{"compound": "NiO", "space_group": "R-3m", "method": "DFT (PBEsol)", "volume [Å³ per atom]": 8.7, "experimental value": "NiO (Fm-3m): volume = 9.12 Å³/atom (diffraction)"}
{"compound": "MoTiS4", "space_group": "P-6m2", "system": "-0.75% uniaxial strain along [1-100]", "method": "DFT (LDA)", "volume [Å³ per atom]": 17.2}
{"compound": "AgIr", "space_group": "R-3m", "method": "MACE-MPA-0 (machine-learned potential)", "volume [Å³ per atom]": 15.8}
{"compound": "GeSi3", "space_group": "P3m1", "system": "+1% biaxial strain in the (10-10) plane", "method": "DFT (LDA)", "volume [Å³ per atom]": 20.6}
{"compound": "GeBi2Te4", "space_group": "R-3m", "system": "at 3 GPa", "method": "rev-vdW-DF2", "volume [Å³ per atom]": 30.4, "experimental value": "GeBi2Te4 (R-3m) at ambient pressure: volume = 29.61 Å³/atom (diffraction)"}
{"compound": "Al2GaIn3P6", "space_group": "P3m1", "method": "PET-OMat-S+D3(BJ) (machine-learned potential)", "volume [Å³ per atom]": 22.8}
{"compound": "rock-salt VN", "space_group": "Fm-3m", "method": "DFT (PBE)", "volume [Å³ per atom]": 8.7, "experimental value": "volume = 8.82 Å³/atom (293 K, diffraction)"}
{"compound": "SnSe2", "space_group": "Pa-3", "method": "DFT (PBE)", "volume [Å³ per atom]": 26.0, "experimental value": "SnSe2 (P-3m1): volume = 25.74 Å³/atom (diffraction)"}
{"compound": "GaSb", "space_group": "Pm-3m", "method": "DFT (PBEsol)", "volume [Å³ per atom]": 22.1}
{"compound": "BaSrTi2O6", "space_group": "R3m", "system": "+1% biaxial strain in the (0001) plane", "method": "PBEsol+SOC", "volume [Å³ per atom]": 12.4}
{"compound": "CrMoN2", "space_group": "Pmm2", "system": "-1% biaxial strain in the (001) plane", "method": "PET-OMat-S (machine-learned potential)", "volume [Å³ per atom]": 9.1}
{"compound": "Ti2AgIn", "space_group": "P4mm", "system": "+2% uniaxial strain along [100]", "method": "PET-OMat-S (machine-learned potential)", "volume [Å³ per atom]": 18.5}